Calculated properties

Within HSE06, SrMgO4 (C2) is found to have a computed smallest direct gap of 5.467 eV.
Within LDA, indium gallium scandium nitride (InGaSc2N4) (R3m) (constrained to the InGaAl2N4 lattice) is found to have a computed smallest direct gap of 1.902 eV.
CdAs2PbO6 (R3) was studied in SCAN+rVV10, where its computed smallest direct gap equals 1.588 eV.
LiYSeTe (R3m) was studied in BLYP, where its computed smallest direct gap equals 2.261 eV.
Within HSE06+D3, Zr3SeS5 (R3) (under biaxial strain of +0.5% in the (0001) plane) is found to have a computed smallest direct gap of 2.151 eV, an energy relative to the unstrained cell of 0.489 meV/atom and a mean in-plane stress, positive in tension of 0.758 GPa.
Measurements on BN (hexagonal (h-BN), P63/mmc) find a smallest direct gap of 6.4 eV (film, 300 K, photocurrent spectroscopy). h-boron nitride ([1-100]–[0001] shear strain: +1.5%) was studied in DD-r2SCANH, where its computed smallest direct gap equals 7.256 eV.
Within HSE06, GaAlB2N4 (Pm) (-1.5% biaxial strain in the (010) plane) is found to have a computed smallest direct gap of 5.726 eV, an energy relative to the unstrained cell of 8.451 meV/atom and a mean in-plane stress, positive in tension of -11.07 GPa.
Cd3ZnS2Te2 (R3m) was studied in M08-SO, where its computed smallest direct gap equals 2.393 eV.
indium aluminum phosphide (InAl2P3) (I-4m2) (+1% uniaxial deformation along [001]) was studied in DSH, where its computed smallest direct gap equals 2.693 eV.
B2NP (Pmc21) (-3.6% biaxial (100) strain at constant perpendicular cell length) was studied in GFN1-xTB (tight binding), where its computed smallest direct gap equals 2.621 eV.
Measurements on BeO (wurtzite, P63mc) find a band gap of 10.6 eV. BeO (Fm-3m) was studied in r2SCAN0, where its computed smallest direct gap equals 12.03 eV.
When MgSe (zincblende, F-43m) at ambient pressure is measured, the band gap is 4.0 eV. rock-salt magnesium selenide (Fm-3m) (6 GPa) was studied in HSE06, where its computed smallest direct gap equals 4.151 eV.
ordered AlP0.25As0.75 (Pmm2) (-4.5% uniaxial deformation along [001]) was studied in PBEsol, where its computed smallest direct gap equals 0.947 eV.
Within DD-RSH-CAM, stannane (I-43m) is found to have a computed smallest direct gap of 9.044 eV.
Within DD-r2SCANH, BaCaF2Br2 (P4mm) is found to have a computed smallest direct gap of 7.147 eV.
Ca2CdO3 (P-3m1) was studied in HSE06, where its computed smallest direct gap equals 4.197 eV.
Measurements on unstrained ScVO4 (I41/amd) find an optical gap of 3.49 eV (77 K, lowest band of the luminescence excitation spectrum). scandium vanadate (Cmcm) (constrained to the AlVO4 lattice) was studied in mBJ, where its computed smallest direct gap equals 3.599 eV.
MgHg7SSe7 (P3m1) (constrained to the MgCd7SSe7 lattice) was studied in M05-2X, where its computed smallest direct gap equals 2.576 eV.
Within LDA, CaCuTeF (P4/nmm) (-0.75% biaxial strain in the (001) plane) is found to have a computed smallest direct gap of 1.457 eV.
sodium magnesium antimonide (NaMgSb) (P4/nmm) was studied in LDA, where its computed smallest direct gap equals 1.148 eV.
Within PBEsol, titanium manganese cobalt germanide (TiMnCoGe) (F-43m) (remark: doubtful: the gap is so narrow that the bands may be crossed or inverted) is found to have a computed smallest direct gap of 0.070 eV.
Pb2AlNbO6 (I4/m) was studied in HSE06, where its computed smallest direct gap equals 3.739 eV, its hole mass (harmonic mean over directions) equals 0.425 m_e, its shear modulus (Hill average) equals 98.51 GPa, its Young's modulus (Hill average) equals 251.8 GPa, its elastic constant C11 equals 290.1 GPa and its elastic constant C12 equals 138.7 GPa.
Pb3SnS4 (R-3m) was studied in BEEF-vdW, where its computed smallest direct gap equals 0.460 eV.
Within MN15, BaPb3Se4 (Cmmm) (on the lattice of BaPb3S4) is found to have a computed smallest direct gap of 2.258 eV.